Compound  Space group  System  Functional  Remark  Result  experimental value
triclinic HgZn15Si8O32  #1  -  r2SCANh  -  V/N 12.5 Å³ per atom  -
BiGeTe3  P-31m  -  r²SCAN  -  shear modulus 9 GPa; E 23 GPa  -
hcp iron  -  without spin polarization  r2SCAN+rVV10  -  theoretical density 9.48 g/cm³; cohesive energy per atom 4.30 eV per atom; DOS(EF) 1.122 per eV per atom  Fe (Im-3m): density 7870 kg/m³ (at STP), cohesive energy 415.5 kJ/mol, or 4.306 eV per atom (heat of sublimation)
triclinic In28Ga3AlO48  #2  -  r²SCAN  -  net spin moment 0.00 μB per atom  -
monoclinic Pb6Se5(11-2) surface  #12  -  r2SCAN+rVV10  -  WF 3.74 eV  -
In3BiTe  P3m1  -  r2SCAN+rVV10  -  net spin moment 0.00 μB per atom  -
monoclinic Zr3BiTe  #11  -  r2SCAN+rVV10  -  elongation of the Wulff polyhedron 1.16; equilibrium morphology flatness 1.267; dominant facet family's share of the equilibrium crystal shape (ECS) area 28 %; mean surface energy of the equilibrium morphology 1.16 J m-2; E_form (5 nm NP) -0.443 eV per atom; particle sphericity from the Wulff construction 0.91  -
Y3GaO6  Cmc21  -  r²SCAN  -  orientationally averaged coefficient of linear thermal expansion αL at 300 K from fully quasiharmonic r²SCAN calculations 8.9 ppm/°C; percentage of the positive CTE contribution offset by negative-Grüneisen modes at 300 K (r2SCAN) 0.00 %  linear thermal expansion coefficient 10.7 10⁻⁶/K (polycrystal, 69.98% dense, 295 to 1273 K, dilatometry)
Ta4N5  I4/m  interstitial B  r²SCAN  -  Eb of one added B atom -3.09 eV; ΔV on adding one B atom 4.3 Å^3; net spin moment change of the simulation cell after inserting one boron atom 0.00 Bohr magnetons  -
monoclinic Tl3GdI6  #5  -  r²SCAN  -  enthalpy of formation -1.10 eV per atom  -
TaNb2O6  P42/mnm  neutral Nb vacancy  r²SCAN  -  vacancy-induced change in total magnetic moment 1.77 Bohr magnetons  -
monoclinic BaSrGdNbO6(010) surface  #4  -  r2SCAN+rVV10  -  specific surface energy 1.33 J m-2  -
Y3N2  R-3m  face: (0 1 5), rich: N  r²SCAN  -  (015) surface energy γ for the lowest-energy termination at the nitrogen-rich limit 1.05 J m-2; work function of the energetically preferred (015) termination in the nitrogen-rich limit 2.56 eV  -
tetragonal CdZnSn2As4(116) surface  #82  -  r2SCAN+rVV10  -  specific surface energy 0.80 J m-2  -
monoclinic Hf3ZrN  #8  isolated Mg impurity  r²SCAN  -  ΔH_sol(Mg on Zr site) 0.62 eV; enthalpy of solution of Mg substituting for Zr at the solubility limit 0.64 eV; ΔV per Mg-for-Zr substitution -1.5 Å^3  -
β-germanium diselenide  #14  -  HSE06+D3  -  computed minimum direct band gap 2.44 eV; theoretical density 4.61 g/cm³; signed distance to the hull of all other phases (positive above) 17 meV/atom  band gap 2.74 eV (at an unstated temperature), density 4.39 g/cm³ (layered, α-GeS2 type)
TaVGeC  P63mc  -  r²SCAN  -  theoretical density 10.12 g/cm³; signed distance to the hull of all other phases (positive above) 22 meV/atom; cohesive energy per atom 6.55 eV per atom; DOS(EF) 0.38 per eV per atom  -
rhombohedral Li5Sn2  #166  -  r²SCAN  -  elongation of the Wulff polyhedron 1; equilibrium morphology flatness 1.09; dominant facet family's share of the equilibrium crystal shape (ECS) area 40 %; mean surface energy of the equilibrium morphology 0.611 J m-2; E_form (5 nm NP) -0.347 eV per atom; particle sphericity from the Wulff construction 0.93  -
Ba2Fe2OS2F2  I4/mmm  (105) surface  r²SCAN  -  specific surface energy 0.57 J m-2  -
Mn3N  P6322  (11-21) surface  r²SCAN  -  hydrogen adsorption energy calculated with the r²SCAN functional -0.741 eV; E_ads of CO (r2SCAN) -1.65 eV; r2SCAN adsorption energy of H relative to that of CO 0.91 eV  -
body-centered cubic tantalum(110) surface  -  -  r²SCAN  on (110), with the saddle 0.58 eV below the gas  Ea(H2O(g) dissociative adsorption, r2SCAN) 0.00 eV  -
orthorhombic Ca2ZnO3  #36  -  HSE06  -  computed minimum direct band gap 4.17 eV; theoretical density 3.63 g/cm³; signed distance to the hull of all other phases (positive above) 84 meV/atom  -
orthorhombic Sm3Co2Ge3(170) surface  #63  without spin polarization  PBEsol  -  specific surface energy 1.19 J m-2  -
orthorhombic TiGeO4(100) surface  #65  -  r²SCAN  -  E_vac − E_VBM 7.82 eV  -